First-principles data

When YIn2Cu3O6 [C2/m, monoclinic] is calculated with DFT-PBE, the calculated minimum direct band gap is 1.047 eV.
When a nanosheet of ZrSn3S8 [P2/m, monoclinic] (1 layer) is calculated with PBE+D3(BJ), the cleavage energy Ecl is 0.34 J/m2.
We ran r2SCAN+rVV10 on a Ge substitutional on P (next to 2 Cd and 2 Ta) in Cd2GaTaP4 [Pmm2, orthorhombic] (1 in 16) and found that its ΔE_sub is 1.91 eV.
When L12 Fe3Ni is calculated with DFT-PBEsol, the DOS within ~0.2 eV of EF is 1.429 states/eV per atom, the spin polarisation near the Fermi level is 15.72 % and the largest local spin magnetic moment μ_spin is 1.860 μ_B.
We ran PW91 on Mo2CrWB16 [P-1, triclinic] (remark: doubtful: it includes the strain energy of another functional's geometry) and found that its formation energy from the elements is -0.17 eV per atom.
We ran DFT-PBE on the chalcopyrite magnesium silicon nitride (110) surface (4.9 Å film) (remark: doubtful: it includes the strain energy of another functional's geometry) and found that its E_surf is 2.04 J/m2.
When the Pt2CdSn (11-20) surface [P-6m2, hexagonal] (4.1 Å film) is calculated with DFT (r2SCAN) (remark: doubtful), the DOS within ~0.2 eV of EF is 0.584 states/eV per atom.
We ran PET-OMat-S (machine-learned potential) on Ta2VC3 [P-3m1, trigonal] and found that its GH is 188.2 GPa, its Young's modulus (Voigt–Reuss–Hill average) is 466.2 GPa, its c11 is 536.7 GPa, its c12 is 174.9 GPa, its c13 is 187.0 GPa and its c33 is 508.8 GPa.
When the γ-titanium aluminide (110) surface (12.0 Å film) is calculated with DFT-PBEsol, the vacuum work function is 4.15 eV.
We ran DFT-PBE on ordered Na0.75Li0.25Br0.25Cl0.75 [R3m, rhombohedral] and found that its calculated E_gap is 4.53 eV.
When ordered Si0.5Ge0.5S2O6 [P-1, triclinic] is calculated with DFT-PBE, the mixing energy relative to GeS2O6 and SiS2O6 in the P21/c structure is 1.548 meV per atom.
We ran DFT-PBE on the (110) surface of MnNiAs [F-43m] (6.0 Å film) and found that its vacuum work function is 4.45 eV.
We ran r2SCAN+D3(BJ) on rhombohedral Bi2Se3 [R-3m] and found that its average volume per atom is 29.0 Å³ per atom. Measurements on it find a volume of 28.38 Å³/atom (diffraction).
We ran DFT-PBE on the zinc metatitanate (010) surface [Pna21, orthorhombic] (5.1 Å film) and found that its electron affinity χ is 3.53 eV.
We ran DFT-PBE on Ga substituting for Ge (3-fold site) in GeSiCSn [R3m] (1 in 8) and found that its cell parameter a is 3.697 Å, its c-axis length is 38.42 Å, its avg. dopant–NN distance (3 neighbors) is 2.352 Å and its relative change in mean atomic volume is -0.421 %.
When a nanosheet of boron nitride [Fmm2, orthorhombic] (4 layers) is calculated with HSE06@PBE, the electron affinity χ is 1.56 eV. In the lab, BN (cubic, F-43m) shows an electron affinity of -0.3 eV.
When the ZnSiCS (11-20) surface [R3m, rhombohedral] (4.9 Å film) is calculated with DFT-PBEsol, the E_surf is 1.28 J/m2.
We ran r2SCAN+D3(BJ) on a sheet of As2S3 [P-1] (2 layers) and found that its IP is 5.77 eV.
We ran DFT (r2SCAN) on a Cd substitutional on Sn in Au2In3Sn [R3m, rhombohedral] (1 in 4) and found that its DOS within ~0.4 eV of EF is 0.332 states/eV per atom.
We ran hybrid DFT (HSE06) on the (010) surface of In4GaAs2Sb3 [Cm] (8.9 Å film) and found that its IP is 5.07 eV.
We ran DFT-PBEsol on Ba5CdO6 [Pmmm] (remark: doubtful) and found that its directional harmonic mean hole mass ⟨1/mh*⟩⁻¹ is 0.919 mₑ.
We ran PBE+D3(BJ) on beta-triniobium octabromide and found that its cell parameter a is 7.054 Å, its c-axis length is 38.51 Å, its crystallographic density Dx is 5.511 g/cm^3, its ⟨dNN⟩ is 2.619 Å and its avg. interlayer spacing is 6.418 Å. Experiment gives Nb3Br8 (R-3m) a = 7.08, c = 38.975 Å (diffraction) and a density of 5.404 g/cm³ (β, X-ray density).
We ran DFT-PBEsol on a Cu substitutional on Cd in CdZn2S3 [P3m1, trigonal] (1 in 4) (remark: doubtful: the moment doesn't fit the electron count, so bands are partly filled on this k-mesh) and found that its total magnetization of the cell is 0.554 μ_B and its largest local spin magnetic moment μ_spin is 0.181 μ_B.
When AlBAs2 [R3m, rhombohedral] is calculated with LAK, the calculated minimum direct band gap is 1.244 eV.